compound, space group, case, measured, method, remark, result
CsCl-type AlNi, -, 8 GPa, AlNi (Pm-3m) at ambient pressure: volume = 11.96 Å³/atom (diffraction), PET-MAD-S 1.6 (machine-learned potential), -, mean atomic volume 11 Å3/atom
tetragonal Co5NiTi4, P4/mmm, -1% (110) biaxial strain, -, PET-OMat-S (machine-learned potential), -, mean atomic volume 13 Å3/atom
monoclinic ordered Si0.5Ge0.5, Pm, "uniaxial ε_[010] = +1.6%, ε_⊥ = 0", -, GFN1-xTB (tight binding), -, strain energy 2.406 meV/atom; stress along the uniaxial loading direction (positive for tension) 2.037 GPa
trigonal Au3Cu5Sb8, P-3m1, -2% (0001) biaxial strain, -, PBEsol, -, mean atomic volume 20 Å3/atom
orthorhombic Ag3Ni2Sn2, Pnma, -, -, PBE, -, net magnetic moment μ 0.0 μ_B/atom
trigonal AsFMgZn, P3m1, 6 GPa, -, r2SCAN, -, calculated min. direct gap 1.610 eV
AlB2-type B2Ta, -, 2 GPa, "B2Ta (P6/mmm) at ambient pressure: density = 12.38 g/cm³; B2Ta (hexagonal, P6/mmm) at ambient pressure: a = 3.078 Å", PBE, -, unit-cell edge length a 3.090 Å; cell parameter along the c axis 3.319 Å; crystal density 12.26 g/cm³; mean distance to the closest neighbouring atom 2.001 Å; shortest Ta–X distance (X in the first shell) 2.436 Å; maximum distance from Ta to its first-shell neighbors 2.436 Å
orthorhombic BiP3Se2Te4, Imm2, 6 GPa, -, r2SCAN, -, D(E) averaged from about 0.2 eV below to about 0.2 eV above E_F 0.492 states/eV per atom
Cd2STe, P3m1, P3m1 order with 12% unlike pairs, -, PBEsol, -, relative energy taking the P3m1 atomic ordering with 25% unlike-species pairs as zero -1.368 meV/atom
hexagonal ordered Ge0.75Si0.25, P-6m2, +1.5% uniaxial strain parallel to [0001], -, LDA, without LO-TO splitting, top zone-centre optical mode 392 cm-1
NiRuAl5, R3m, -, -, PBEsol, -, mean atomic volume 14 Å3/atom
orthorhombic K5RbS6, Amm2, -1.5% (100) biaxial strain, -, PBE, -, ε(0) 6
trigonal C5Ge3Si5Sn3, P3m1, -, -, vdW-DF, doubtful: it includes the strain energy of another functional's geometry, formation energy per atom 0.5 eV atom⁻¹
CuAu-I-type GaSb0.5As0.5, -, +1% biaxial (001) strain at constant perpendicular cell length, -, PBE, without LO-TO splitting, top zone-centre optical mode 213 cm-1
trigonal BaCs2S4Zr, P-3m1, -, -, PET-OMat-S (machine-learned potential), -, lowest zone-center optical phonon frequency (negative if imaginary) 26.87 cm-1
trigonal CMo3N3Ti, P3m1, +1.6% (0001) biaxial strain, -, LDA, -, D(E) averaged from about 0.2 eV below to about 0.2 eV above E_F 0.322 states/eV per atom; strain energy 11.34 meV/atom; average in-plane stress (tensile positive) 11.60 GPa
trigonal GeSbSc3Se7, P3m1, -, -, PBEsol, doubtful: it includes the strain energy of another functional's geometry, formation energy per atom -1.1 eV atom⁻¹
monoclinic ordered SnS0.5Se1.5, Pm, +1.6% uniaxial strain parallel to [001], -, PET-OMAD-S+D3(BJ) (machine-learned potential), -, strain energy 1.420 meV/atom; stress along the uniaxial loading direction (positive for tension) 1.262 GPa
hexagonal MoSeTe, P-6m2, -2% (0001) biaxial strain, -, rev-vdW-DF2, doubtful, strain energy 11.11 meV/atom
Ga5P2As3, I-4m2, -0.5% uniaxial strain along [100], -, PET-OMAD-S+D3(BJ) (machine-learned potential), -, strain energy 0.159 meV/atom; stress along the uniaxial loading direction (positive for tension) -0.515 GPa
tetragonal Si10VW4, I4/mmm, 4 GPa, -, PBE, -, volume change -1.835 %
hexagonal BiCdFHg, P-6m2, -, -, PBE+D3(BJ), -, formation energy per atom -0.5 eV atom⁻¹
orthorhombic KO6ScSn2, Amm2, -, -, MACE-MPA-0 (machine-learned potential), -, polycrystalline shear modulus in the Voigt-Reuss-Hill approximation 60.47 GPa; VRH-averaged elastic modulus E 154.9 GPa; ν_VRH 0.281; polycrystalline longitudinal elastic wave velocity v_l 6.300 km/s; polycrystalline shear wave velocity 3.476 km/s; Debye temperature from elastic constants 480.2 K
monoclinic HfO6SnZn2, P2_1/c, +3% biaxial (010) strain at constant perpendicular cell length, -, PBEsol, -, directional harmonic mean hole mass ⟨1/m_h*⟩⁻¹ 1.300 m₀; strain energy 24.18 meV/atom; average in-plane stress (tensile positive) 11.32 GPa
Li2S3, Cmc21, -, -, PBE, -, mean atomic volume 19 Å3/atom
SiO2, P6222, +3% biaxial strain in the (0001) plane, -, PBEsol, -, lattice strain Δd/d_0 of the (0001) planes -3.719 %
orthorhombic ordered Hf0.5Ti0.5Si, Pmc2_1, -3% uniaxial strain parallel to [010], -, MACE-MPA-0 (machine-learned potential), -, strain energy 12.86 meV/atom; stress along the uniaxial loading direction (positive for tension) -8.593 GPa
InBN2, P3m1, -, -, PBEsol, doubtful, ε(0) 24
Te2Ti, -, 2D sheet, -, PBE, -, D(E) averaged from about 0.2 eV below to about 0.2 eV above E_F 0.480 states/eV per atom; mean 2D Young's modulus 41.01 N/m
δ-MoN, P6_3mc, +3.6% uniaxial strain parallel to [0001], -, PBE, -, D(E) averaged from about 0.4 eV below to about 0.4 eV above E_F 0.446 states/eV per atom
IrCu2Al6, P2/m, -, -, PET-OMAD-S (machine-learned potential), -, polycrystalline shear modulus in the Voigt-Reuss-Hill approximation 53.59 GPa; VRH-averaged elastic modulus E 138.5 GPa; ν_VRH 0.293; polycrystalline longitudinal elastic wave velocity v_l 5.778 km/s; polycrystalline shear wave velocity 3.128 km/s; Debye temperature from elastic constants 410.7 K
monoclinic GeNiPt3Si3, Pm, 8 GPa, -, PET-OMat-S (machine-learned potential), -, mean atomic volume 14 Å3/atom